Simulation summary

HSE06 gives the point defect I_Se (next to 1 Hg and 3 Mg) in HgMgSe2 (space group Pmn21) (1 in 16) a calculated largest energy gap near the Fermi level of 1.108 eV and a calculated electronic gap between occupied and empty levels of 0.000 eV.
HISS predicts that Ge16Ru4AsP15 (space group P1) has a calculated largest energy gap near the Fermi level of 2.366 eV and a calculated electronic gap between occupied and empty levels of 2.366 eV.
PBEsol+D3(BJ) gives the point defect Cd_Zn in zinc gallium selenide (space group P-42m) (25% Cd) a calculated largest energy gap near the Fermi level of 1.038 eV and a calculated electronic gap between occupied and empty levels of 1.038 eV. In the lab, undoped ZnGa2Se4 (defective stannite, I-42m) shows a band gap of 2.44 eV (single crystal, 0 K, temperature-dependent optical absorption).
HSE06+D3(BJ) predicts that the neutral point defect V_O in TeOSe (space group P21/m) (24-atom cell) has a calculated largest energy gap near the Fermi level of 1.473 eV and a calculated electronic gap between occupied and empty levels of 1.473 eV.
DD-RSH-CAM gives a neutral Cl interstitial in CsRbK2Cl4 (space group P2/m) (32-atom cell) (remark: doubtful) a calculated largest energy gap near the Fermi level of 4.719 eV.
HISS gives the neutral point defect O_i in Cs2GeP2 (space group Ibam) (30-atom cell) a calculated largest energy gap near the Fermi level of 2.280 eV and a calculated electronic gap between occupied and empty levels of 2.280 eV.
r²SCAN gives the neutral point defect Se_i in KCsSeF6 (space group P312) (27-atom cell) a calculated largest energy gap near the Fermi level of 3.224 eV and a calculated electronic gap between occupied and empty levels of 0.874 eV.
HSE06 gives Ag substituting for Ge in GeBi2Te4 (space group R-3m) (1 in 4) a calculated largest energy gap near the Fermi level of 1.020 eV and a calculated electronic gap between occupied and empty levels of 0.000 eV. When undoped GeBi2Te4 (trigonal, R-3m) is measured, the band gap is 0.19 eV.
GGA-PBEsol predicts that the neutral point defect P_Al (next to 3 As and 1 P) in Al6PAs5 (space group C222) (48-atom cell) has a calculated largest energy gap near the Fermi level of 0.846 eV and a calculated electronic gap between occupied and empty levels of 0.225 eV.
HSE06 gives titanium disulfide (space group I41/amd) a calculated largest energy gap near the Fermi level of 0.229 eV and a calculated electronic gap between occupied and empty levels of 0.229 eV. As measured, TiS2 (CdI2 type, P-3m1) has a band gap of 0.3 eV (single crystal).
DD-PBE0 gives NaAlSe2 (space group C2/m) a calculated largest energy gap near the Fermi level of 4.617 eV and a calculated electronic gap between occupied and empty levels of 4.617 eV.
SG4 predicts that Ag2BeGeO4 (space group I-4) has a calculated largest energy gap near the Fermi level of 0.436 eV and a calculated electronic gap between occupied and empty levels of 0.436 eV.
r2SCAN+rVV10 gives the point defect Cl_O (site 3 of 4) in Nb2Cu3O8 (space group P-1) (12.5% Cl) (remark: not the ground state) a calculated largest energy gap near the Fermi level of 1.146 eV and a calculated electronic gap between occupied and empty levels of 0.000 eV. Experimentally, Nb2Cu3O8 (P-1) has a band gap of 2.5 eV (film, 145 nm, 295 K, UV-vis absorption edge).
HSE06 predicts that the point defect Br_O in Be2FrBO3F2 (space group R32) (1 in 12) has a calculated largest energy gap near the Fermi level of 6.579 eV and a calculated electronic gap between occupied and empty levels of 0.000 eV.
GGA-PBEsol gives Mg substituting for Li in LiSb3O8 (space group P21/c) (1 in 4) a calculated largest energy gap near the Fermi level of 1.004 eV and a calculated electronic gap between occupied and empty levels of 0.000 eV.
HSE06 predicts that the point defect Se_P (next to 2 Cu and 2 Si) in CuSi2P3 (space group Cm) (1 in 15) has a calculated largest energy gap near the Fermi level of 0.321 eV and a calculated electronic gap between occupied and empty levels of 0.000 eV.
SCAN+rVV10 gives the neutral point defect S_i in Cd4SSe3 (space group Amm2) (32-atom cell) a calculated largest energy gap near the Fermi level of 0.929 eV and a calculated electronic gap between occupied and empty levels of 0.929 eV.
HSE06 gives the neutral point defect Si_Ge (site 3 of 5) in Sn2Ge5Si (space group Pmm2) (32-atom cell) a calculated largest energy gap near the Fermi level of 0.266 eV and a calculated electronic gap between occupied and empty levels of 0.266 eV.
evGW0@r2SCAN gives the neutral point defect V_Br (site 2 of 3) in BiSr4Br5 (space group C2/m) (30-atom cell) a calculated largest energy gap near the Fermi level of 1.580 eV and a calculated electronic gap between occupied and empty levels of 1.580 eV.
GGA-PBEsol predicts that a neutral As-on-S antisite in a sheet of SiAsS (36-atom cell) (remark: doubtful) has a calculated largest energy gap near the Fermi level of 1.206 eV.
HSE06 predicts that the point defect Ru_Zn in zinc blende ZnSe (space group F-43m) (1 in 16) has a calculated largest energy gap near the Fermi level of 1.235 eV and a calculated electronic gap between occupied and empty levels of 0.000 eV. In experiments on ZnSe (F-43m), the band gap is 2.7 eV (p-type).
GGA-PBEsol gives 2H-tungsten disulfide (space group P63/mmc) a calculated largest energy gap near the Fermi level of 0.961 eV and a calculated electronic gap between occupied and empty levels of 0.961 eV. Experimentally, it has a band gap of 1.3 eV (approximate).
HSE06 predicts that the neutral point defect V_O (site 1 of 2) in Cr2CaSrO8 (space group I-4m2) (36-atom cell) has a calculated largest energy gap near the Fermi level of 2.141 eV, a calculated electronic gap between occupied and empty levels of 2.141 eV, a net spin magnetic moment per cell of 2 μ_B and a largest local spin magnetic moment μ_spin of 0.811 μ_B.
r2SCAN50 predicts that the neutral point defect In_Ga in GaIn3N2As2 (space group Cm) (48-atom cell) has a calculated largest energy gap near the Fermi level of 1.355 eV and a calculated electronic gap between occupied and empty levels of 1.355 eV.
HSE06 predicts that the neutral point defect V_Cd (site 1 of 3) in Zn4Cd3S7 (space group Cm) (28-atom cell) has a calculated largest energy gap near the Fermi level of 2.614 eV and a calculated electronic gap between occupied and empty levels of 0.000 eV.
HSE06 gives the point defect Hg_In in GaIn6N7 (space group R-3) (1 in 12) a calculated largest energy gap near the Fermi level of 0.423 eV and a calculated electronic gap between occupied and empty levels of 0.000 eV.
ωB97X gives the point defect H_O (5-fold site) in 6H-Ta2Ba4O9 (space group P63/m) (1 in 18) (remark: doubtful) a calculated largest energy gap near the Fermi level of 5.593 eV.
HSE06 gives a neutral Se-on-Sn antisite in K2SnSe3 (space group P-1) (36-atom cell) a calculated largest energy gap near the Fermi level of 2.214 eV and a calculated electronic gap between occupied and empty levels of 2.214 eV.
r²SCAN predicts that the neutral point defect V_Y in yttrium fluoroselenide (space group P4/nmm) (24-atom cell) (remark: doubtful: the moment doesn't fit the electron count, so bands are partly filled on this k-mesh) has a calculated largest energy gap near the Fermi level of 1.846 eV and a calculated electronic gap between occupied and empty levels of 0.000 eV.
HSE06 predicts that the point defect Zr_Nb in ScGeNbO6 (space group P42nm) (1 in 4) has a calculated largest energy gap near the Fermi level of 3.533 eV and a calculated electronic gap between occupied and empty levels of 0.000 eV.
GGA-PBEsol gives P substituting for As (site 6 of 6) in InAl2As3 (space group P1) (1 in 12) a calculated largest energy gap near the Fermi level of 1.013 eV and a calculated electronic gap between occupied and empty levels of 1.013 eV.
PBE0 gives GaCr3Zn2Se8 (space group R-3m) (remark: not the ground state) a calculated largest energy gap near the Fermi level of 1.661 eV, a calculated electronic gap between occupied and empty levels of 1.661 eV and a largest local spin magnetic moment μ_spin of 3.124 μ_B.